Computed values

Sr2ZrSnO6 (I4/m) / HSE06@PBE / calculated smallest valence-to-conduction band gap at the same k-point 6.048 eV
CoPtFe (P3m1, no. 156) / GGA-PBEsol / E_f 0.02 eV atom⁻¹
AgBS₂ (R3m, no. 160) / GGA-PBE / density 4.533 g/cm^3 / ⟨dNN⟩ 2.015 Å / cell length a 3.406 Å / c 20.00 Å / average nearest-neighbor distance at the 4-coordinate Ag site 2.532 Å
In₂PCl (R-3m, no. 166) / PET-OMAD-S (machine-learned potential) / G_Hill 9.20 GPa / Hill-averaged Young's modulus 25.95 GPa / elastic stiffness coefficient c11 69.66 GPa / elastic stiffness coefficient c12 38.67 GPa / elastic stiffness coefficient c13 37.54 GPa / elastic stiffness coefficient c33 64.55 GPa
In₃Ga₂P₃As₂ (R3m, no. 160), at p = 1 GPa / GGA-PBE / atomic volume 25.2 Å3/atom
B1 zirconium(III) nitride / MACE-MPA-0 (machine-learned potential) / bulk modulus B0 250 GPa [experiment: bulk modulus = 216 GPa (single crystal, from measured single-crystal elastic constants)]
Ti₂HfCN₂ (P3m1, no. 156), biaxial ε∥ = +2%, (0001) plane / GGA-PBE / cell length a 3.178 Å / c 7.478 Å / density 7.979 g/cm^3 / ⟨dNN⟩ 2.195 Å / shortest bond length from C to its first coordination sphere 2.202 Å / maximum distance from C to its first-shell neighbors 2.253 Å
anatase titanium(IV) oxide (I4₁/amd, no. 141), [001] axis strained uniaxially by -2% / DFT-LDA / strain energy per atom 1.746 meV per atom / uniaxial stress (+ tensile, − compressive) -2.305 GPa
Mg2MnZnO4 (P4mm) / AM05 (remark: not the ground state) / magnetic moment 0.60 μB/atom
Hg₂AsI (P3m1, no. 156) / WC / density of states within about 0.2 eV of the Fermi energy 0.309 states/eV per atom / Fermi velocity averaged over the Fermi surface 6.602 10⁵ m/s
NaCaBr₃ (Pm-3m, no. 221) / TPSS / orientationally averaged effective hole mass (harmonic average) 1.433 m0
ordered Cd₀.₆₂₅Hg₀.₃₇₅Te (Cm, no. 8) / Stillinger-Weber (force field) / atomic volume 33.9 Å3/atom